Simulation summary

## Hf<sub>6</sub>C<sub>5</sub> in No. 12
DFT (LDA) results
ρ<sub>calc</sub>: 13.03 g/cm^3
mean nearest-neighbour distance: 2.217 angstrom
length of lattice vector a: 5.611 angstrom
unit-cell edge length b: 9.704 angstrom
length of lattice vector c: 5.616 angstrom
β (conventional cell): 109.5 deg

## Hf<sub>2</sub>ZrSnO<sub>8</sub> in No. 111
DFT-PBE results
ρ<sub>calc</sub>: 8.501 g/cm^3
mean nearest-neighbour distance: 2.074 angstrom
length of lattice vector a: 5.135 angstrom
length of lattice vector c: 5.148 angstrom
mean distance between the tin site and the 4 closest atoms: 1.994 angstrom

## plumbous chloride in No. 136
DFT-PBE results
ρ<sub>calc</sub>: 4.463 g/cm^3
mean nearest-neighbour distance: 2.920 angstrom
length of lattice vector a: 6.812 angstrom
length of lattice vector c: 4.461 angstrom
mean distance between the lead site and the 6 closest atoms: 2.925 angstrom
lab value: PbCl2 (Pnma): density 5.84 g/cm³ (290 K)

## LaFe2P2 in I4/mmm
DFT-PBEsol results
ρ<sub>calc</sub>: 6.788 g/cm^3
mean nearest-neighbour distance: 2.367 angstrom
length of lattice vector a: 3.785 angstrom
length of lattice vector c: 10.67 angstrom
mean distance between the lanthanum site and the 22 closest atoms: 3.350 angstrom
lab value: a = 3.838, c = 11.006 Å (295 K)

## magnesium germanium nitride in No. 156
DFT-PBE results
ρ<sub>calc</sub>: 4.213 g/cm^3
mean nearest-neighbour distance: 1.892 angstrom
length of lattice vector a: 3.243 angstrom
length of lattice vector c: 5.406 angstrom
first-shell ⟨d⟩ at the Ge site: 1.772 angstrom
lab value: MgGeN2 (Pna21): density 4.41 g/cm³ (X-ray density, X-ray powder diffraction)

## WSiO<sub>4</sub> in No. 113
DFT-PBE results
ρ<sub>calc</sub>: 7.977 g/cm^3
mean nearest-neighbour distance: 1.817 angstrom
length of lattice vector a: 4.343 angstrom
length of lattice vector c: 6.090 angstrom
mean distance between the tungsten site and the 6 closest atoms: 2.032 angstrom

## GeTi<sub>2</sub>O<sub>6</sub> in No. 5
DFT-PBEsol results
ρ<sub>calc</sub>: 2.851 g/cm^3
mean nearest-neighbour distance: 1.771 angstrom
length of lattice vector a: 9.254 angstrom
unit-cell edge length b: 5.595 angstrom
length of lattice vector c: 5.952 angstrom
β (conventional cell): 92.34 deg

## In<sub>5</sub>P<sub>2</sub>As<sub>3</sub> in No. 8
DFT-PBEsol results
ρ<sub>calc</sub>: 5.280 g/cm^3
mean nearest-neighbour distance: 2.583 angstrom
length of lattice vector a: 14.08 angstrom
unit-cell edge length b: 4.247 angstrom
length of lattice vector c: 10.40 angstrom
β (conventional cell): 119.5 deg

## beta-cobalt metal
DFT-PBEsol results
ρ<sub>calc</sub>: 9.440 g/cm^3
mean nearest-neighbour distance: 2.447 angstrom
length of lattice vector a: 3.461 angstrom
mean distance between the cobalt site and the 12 closest atoms: 2.447 angstrom
lab value: density 8.73 g/cm³ (fcc, phase not stable at 20 C, measurement temperature unclear), a = 3.544 Å (β, fcc, 298 K)

## Ni<sub>3</sub>O<sub>4</sub> spinel, under biaxial strain of +2% in the (001) plane
DFT-PBEsol results
ρ<sub>calc</sub>: 6.134 g/cm^3
mean nearest-neighbour distance: 1.895 angstrom
shortest center-to-vertex distance in the O coordination polyhedron: 1.889 angstrom
longest O–X distance (X = first-shell neighbor): 1.941 angstrom
out-of-plane strain normal to (001): -2.713 %

## Cs2Pb2Cl3Br3 in P4mm
DFT-PBEsol results
ρ<sub>calc</sub>: 4.446 g/cm^3
mean nearest-neighbour distance: 3.038 angstrom
length of lattice vector a: 5.755 angstrom
length of lattice vector c: 11.57 angstrom

## Ni2ZnCu in Fm-3m
DFT-PBEsol results
ρ<sub>calc</sub>: 9.177 g/cm^3
mean nearest-neighbour distance: 2.437 angstrom
length of lattice vector a: 5.628 angstrom
mean distance between the copper site and the 8 closest atoms: 2.437 angstrom